Sn3O2Br2 (C2/m)
functional: r²SCAN+rVV10
mean atomic volume: 24.1 Å3/atom

Sr$_{3}$GeO$_{4}$(O$_{2}$) (Cmc2$_{1}$)
functional: r²SCAN+rVV10
mean atomic volume: 15.0 Å3/atom

Ba2ZrTeO6 (R3m)
functional: DFT-r2SCAN
mean atomic volume: 15.6 Å3/atom

Ag32Pt(SO4)8Te7 (R3)
functional: r²SCANh
mean atomic volume: 16.6 Å3/atom

La$_{5}$Nd$_{3}$O$_{12}$ (P3m1)
functional: DFT-HSE06
mean atomic volume: 16.0 Å3/atom

Ti$_{2}$BC (Pmmm), no spin
functional: DFT-r2SCAN
mean atomic volume: 10.5 Å3/atom

sulvanite (Cu$_{3}$VS$_{4}$)
functional: DFT-r2SCAN
mean atomic volume: 19.4 Å3/atom
experiment: volume 19.59 Å³/atom (diffraction)

Cs3CuMoSeS4 (P2_1/m)
functional: r²SCAN+rVV10
mean atomic volume: 34.4 Å3/atom

η-Ta$_{2}$N$_{3}$ (Pnma)
functional: DFT-r2SCAN
mean atomic volume: 9.9 Å3/atom

KSr$_{4}$P$_{2}$I$_{3}$ (Immm)
functional: DFT-r2SCAN
mean atomic volume: 36.4 Å3/atom

CeBiOS$_{2}$ (R$\bar{3}$m)
functional: r²SCAN+rVV10
mean atomic volume: 22.5 Å3/atom

Ba$_{7}$Bi$_{2}$Te$_{4}$ (P1)
functional: r²SCAN+rVV10
mean atomic volume: 43.5 Å3/atom

TiV$_{47}$Ga$_{15}$BC$_{16}$ (Pm)
functional: DFT-r2SCAN
mean atomic volume: 11.9 Å3/atom

AgBi$_{16}$Zr$_{15}$O$_{56}$ (P1)
functional: DFT-r2SCAN
mean atomic volume: 14.9 Å3/atom

Ba$_{3}$Ir$_{2}$O$_{9}$ (P$\bar{3}$m1)
functional: DFT-HSE06
mean atomic volume: 14.6 Å3/atom

Ta$_{7}$Se$_{2}$S (C2/m)
functional: r²SCAN+rVV10
mean atomic volume: 18.0 Å3/atom

PbMg$_{2}$O$_{4}$ (P4$_{1}$22)
functional: DFT-HSE06
mean atomic volume: 12.2 Å3/atom

Ti2W11Al (Cmmm), no spin
functional: DFT-r2SCAN
mean atomic volume: 15.8 Å3/atom

MgTi$_{4}$VC$_{4}$N$_{2}$ (P$\bar{3}$m1)
functional: DFT-r2SCAN
mean atomic volume: 9.8 Å3/atom

TiVB$_{2}$C (R3m)
functional: DFT-r2SCAN
mean atomic volume: 8.7 Å3/atom

InGe$_{6}$Se$_{8}$ (R$\bar{3}$)
functional: r²SCAN+rVV10
mean atomic volume: 25.2 Å3/atom

Ce$_{4}$Tc$_{7}$Ge$_{6}$ (Im$\bar{3}$m)
functional: DFT-PBEsol
mean atomic volume: 17.3 Å3/atom

C1b MnPtSb
functional: DFT-r2SCAN
mean atomic volume: 20.0 Å3/atom
experiment: volume 19.86 Å³/atom (diffraction)

Cs$_{4}$Ca$_{4}$La$_{10}$Te$_{15}$ (P$\bar{3}$m1)
functional: r²SCAN+rVV10
mean atomic volume: 39.2 Å3/atom

SrLa$_{12}$Sn$_{2}$TcO$_{24}$ (P$\bar{1}$)
functional: DFT-r2SCAN
mean atomic volume: 17.2 Å3/atom

BaGa$_{8}$ (I4/mmm)
functional: DFT-r2SCAN
mean atomic volume: 21.7 Å3/atom

Be4N2HF (I-42m)
functional: r²SCAN+rVV10
mean atomic volume: 7.6 Å3/atom

Y18MnMo5O36 (P1)
functional: r²SCAN+U
mean atomic volume: 14.2 Å3/atom

Sc$_{7}$Ni$_{3}$Zn$_{2}$ (C2/m)
functional: DFT-r2SCAN
mean atomic volume: 17.9 Å3/atom

Sr$_{3}$Bi$_{4}$O$_{9}$ (P3)
functional: r²SCAN+rVV10
mean atomic volume: 17.3 Å3/atom

Tc$_{2}$P (Pnma)
functional: DFT-r2SCAN
mean atomic volume: 13.4 Å3/atom

BiSiAsO$_{6}$ (P312)
functional: DFT-r2SCAN
mean atomic volume: 11.2 Å3/atom